formula & symmetry & case & measured & functional & remark & electron work function [eV] \\
\hline
ZrTiN2 & R-3m & (10-10) surface, 4.5 Å film & - & PBEsol & - & 3.56 \\
NiSi & - & (001) film, about 11 Å thick, with Co for the outermost Ni & - & PBE & - & 4.71 \\
PdSe2 & Pa-3 & (010) surface, 9.4 Å film & PdSe2 (puckered pentagonal layered, Pbca): work function 4.88 eV (film, 20 layers, Kelvin probe force microscopy) & PBE & - & 4.85 \\
SnPb₂Hg & Cm, monoclinic & (010) surface plane, 5.1 Å film & - & PBE & - & 4.03 \\
In₂Zn₂S₅ & P6₃mc, hexagonal & two-dimensional (2D) nanosheet, 1 layer & - & PBE+D3(BJ) & doubtful & 3.81 \\
NiPtMo & Imm2, orthorhombic & (100) surface plane, 5.4 Å film & - & PBEsol & - & 4.87 \\
NbMoS4 & Cm & sheet, 1 layer & - & r2SCAN+rVV10 & - & 6.17 \\
Ta & Im3̄m, cubic & (111) surface plane, 5.7 Å film & work function 4 eV (bcc, single crystal, (111) face, thermionic emission) & PBE & - & 3.67 \\
Ta2PdSe6 & C2/m & sheet, 2 layers & - & LDA & - & 5.39 \\
ordered TaAs₀.₅P₀.₅ & Imm2, orthorhombic & (010) surface plane, 5.1 Å film & - & PBE & - & 4.51 \\
α-ThSi2-type SrSi₂ & - & (100) surface plane, 6.6 Å film & - & r²SCAN & - & 3.42 \\
TiGeSi & Fdd2, orthorhombic & (010) surface plane, 6.5 Å film & - & rev-vdW-DF2 & - & 4.25 \\
RuCuAl2 & P4/mmm & (110) surface, 6.4 Å film & - & PBEsol & - & 4.80 \\
Sb & - & (0001) film, about 15 Å thick, with Ge for the outermost Sb & - & PBEsol & - & 4.64 \\
TaVP2 & Imm2 & (100) surface, 9.7 Å film & - & vdW-DF & - & 4.58 \\
Cu₂LaSi₂ & I4/mmm, tetragonal & (100) surface plane, 8.2 Å film & - & PBE & - & 3.84 \\
CuZnNi₂ & Fm3̄m, cubic & (110) surface plane, 6.0 Å film & - & LDA & - & 5.18 \\
CaF2-type CoSi₂ & - & (111) surface plane, 12.4 Å film & CoSi2 (Fm-3m): work function 4.62 eV (polycrystal) & LDA & - & 5.20 \\
Ru2P & Fm-3m & (111) surface, 9.5 Å film & - & r²SCAN & - & 4.78 \\
rock-salt ScN & Fm3̄m, cubic & (001) surface plane, 11.3 Å film & - & LDA & - & 3.80 \\
BiSbSeTe2 & - & Si substituting for Sb in a sheet, 1 in 4 & - & PBEsol & doubtful & 4.72 \\
NbS2 & P42/mnm & (001) surface, 4.9 Å film & - & vdW-DF-C09 & - & 4.71 \\
rock-salt InTe & - & (110) surface plane, 20.0 Å film & - & PBE & - & 4.34 \\
D022 Al₃V & I4/mmm, tetragonal & (100) surface plane, 7.5 Å film & - & r²SCAN & - & 4.42 \\